Calculated properties

rhombohedral In₂Ga₂Al₃Sb₇ in R3m, No. 160
functional: PET-MAD-S 1.6 (machine-learned potential)
volume: 30.9 Å³/atom

trigonal Be₃Cd₃SeTe₅ in P3m1, No. 156, keeping the Be₃Zn₃SeTe₅ lattice
functional: PBEsol
hole mass (harmonic mean over directions): 0.369 m_e

cubic Rb₂MnCl₆ in Fm-3m, No. 225, AFM ↑↑↓↓
functional: HSE06+SOC
net moment: 0.00 μB/atom

hexagonal Zr₃S in P6₃22, No. 182
functional: PBEsol
lattice constant a: 5.841 Å
lattice constant c: 5.706 Å
density: 6.024 g/cm³
mean distance to the nearest neighbour: 2.449 Å

orthorhombic Co₅Al₇ in Amm2, No. 38
functional: PBEsol
density of states within about 0.4 eV of the Fermi level: 0.820 states/eV per atom
spin polarisation near the Fermi level: -10.41 %
largest spin moment on one atom: 0.294 μB

FeZn2Al6 in P-62m
functional: r2SCAN
density of states within about 0.2 eV of the Fermi level: 0.368 states/eV per atom

tetragonal SiTe₃ in P4/mmm, No. 123
functional: HSE12s
calculated band gap: 0.00 eV

orthorhombic Zr₂TiPd₂Si₃ in Cmc2₁, No. 36
functional: PBEsol
density of states within about 0.4 eV of the Fermi level: 0.503 states/eV per atom

cubic Re₃Ir in Pm-3m, No. 221, (001) in-plane biaxial strain of +2%
functional: r2SCAN
density of states within about 0.2 eV of the Fermi level: 0.719 states/eV per atom
mean Fermi velocity: 5.614 10⁵ m/s
mean in-plane stress, positive in tension: 10.34 GPa

rhombohedral Y₂ScGaO₆ in R-3, No. 148
functional: r2SCAN
mean electron mass: 1.00 m_e

triclinic C₂₈H₁₂F₄N₄O₂S₂ in P-1, No. 2
functional: PBEsol+D3
remark: doubtful: the gap is so narrow that the bands may be inverted
mean electron mass: 2.40 m_e

Mo3NP in Cmcm
functional: r2SCAN
calculated band gap: 0.00 eV

trigonal Zr₂PdNi₃Al₂ in P3m1, No. 156
functional: RPA@r2SCAN
energy of formation: -0.65 eV/atom

chalcopyrite magnesium silicon arsenide in I-42d, No. 122
functional: PBEsol
calculated band gap: 1.06 eV
measured: optical gap = 1.83 eV (at an unstated temperature)

cubic MgErNi₄ in F-43m, No. 216
functional: PET-OMat-S (machine-learned potential)
lowest optical phonon at the zone centre (negative if imaginary): 132.7 cm⁻¹

orthorhombic Mn₃Co₂Ni₇ in Pmmm, No. 47, at 12 GPa
functional: PBEsol
volume: 10.1 Å³/atom

ZrS2 in P63mc, -0.5% biaxial strain in the (0001) plane
functional: LDA
remark: doubtful: differences from other cells or methods may come from unequal k-meshes, smearings or other settings
mean electron mass: 0.67 m_e

monoclinic Hf₂Zr₃Se₄Te₆ in Cm, No. 8
functional: LDA
density of states within about 0.4 eV of the Fermi level: 0.285 states/eV per atom

tetragonal Ti₅Mo₄Cu in P4/mmm, No. 123
functional: MS1
remark: doubtful: it includes the strain energy of another functional's geometry
energy of formation: -0.07 eV/atom

SrNiRuGe2 in I-4m2, +0.8% biaxial strain in the (100) plane
functional: r2SCAN
lattice constant c: 11.26 Å
density: 6.936 g/cm³
mean distance to the nearest neighbour: 2.573 Å
shortest distance from Sr to its first shell of neighbours: 3.277 Å
longest distance from Sr to its first shell of neighbours: 3.496 Å
strain normal to the (100) plane: -0.533 %

PbSrPBr in R3m, on the lattice of BaSrPBr
functional: HSE06
calculated smallest direct gap: 1.852 eV

hexagonal Pb₅HgS₄Se₂ in P-6m2, No. 187
functional: PBEsol
remark: doubtful: the gap is so narrow that the bands may be crossed or inverted
calculated smallest direct gap: 1.065 eV

trigonal NbMo₃Se₆Te₂ in P3m1, No. 156, (0001) in-plane biaxial strain of -1.6%
functional: v2-sregTM
remark: doubtful: the average over energy may be far from the value at the Fermi level itself, and can even change the other way
density of states within about 0.4 eV of the Fermi level: 0.297 states/eV per atom

MgGa6Al in P4/mmm, at 10 GPa
functional: r2SCAN
density: 6.306 g/cm³
change in volume: -11.41 %